Calculated properties

With HSE06@PBE, we obtain for tantalum pentoxide (Pmm2, #25) ((001) biaxial strain, ε = +3%) a computed band gap of 3.64 eV. Experiment gives unstrained Ta2O5 (phase not stated) a band gap of 4.2 eV (300 K).
Calculations on NaNbO₂S (P4/mmm, #123) with B3LYP+D3(BJ) yield a computed band gap of 2.01 eV.
With PBE0, we obtain for Sr2MgWO6 (I4/m) (-1% biaxial strain in the (001) plane) a computed band gap of 5.16 eV. In experiments on unstrained Sr2MgWO6 (I4/m), the optical gap is 3.6 eV (onset of absorption, approximate).
Calculations on C₂NbSi (P3m1, #156) with DFT-PBE yield a computed band gap of 0.00 eV.
With hybrid DFT (HSE06), we obtain for a nanosheet of arsenic telluride (+0.75% uniaxial strain along the shortest lattice vector) a computed band gap of 0.99 eV.
With PBE+D3(BJ), we obtain for GeS₅Se₅Sn₄ (P3m1, #156) (remark: doubtful: the gap is so narrow that the bands may be crossed or inverted) a computed band gap of 0.10 eV.
With optB88-vdW, we obtain for B₂InN₃ (Amm2, #38) a computed band gap of 0.00 eV.
Calculations on MoSeTe (P-6m2, #187) with hybrid DFT (HSE06) yield a computed band gap of 0.98 eV.
With GW (G0W0 from PBEsol), we obtain for Al₂GaInN₄ (P-42m, #111) a computed band gap of 2.69 eV.
Calculations on indium monotelluride (P6₃/mmc, #194) with PBE0 yield a computed band gap of 1.40 eV. Measurements on InTe (P63/mmc) find a band gap of 1.8 eV (film, 2 layers, scanning tunnelling spectroscopy).
With PW91, we obtain for AsIn₃PSb (Cm, #8) a computed band gap of 0.00 eV.
With DFT-PBEsol, we obtain for Al₄As₃InSb₂ (R3m, #160) (at the lattice parameters of GaAl₄As₃Sb₂) a computed band gap of 0.56 eV.
Calculations on O₄SnTi (C2, #5) with hybrid DFT (HSE06) yield a computed band gap of 3.91 eV.
Calculations on paraelectric lithium tantalate with hybrid DFT (HSE06) yield a computed band gap of 4.76 eV. In the lab, LiTaO3 (R3c) shows a band gap of 4.7 eV.
With AM05, we obtain for GeHf₂O₁₀Zr₂ (R-3m, #166) a computed band gap of 2.32 eV.
Calculations on strontium peroxide (Fm-3m, #225) (at 4 GPa) with DFT-PBEsol yield a computed band gap of 0.00 eV.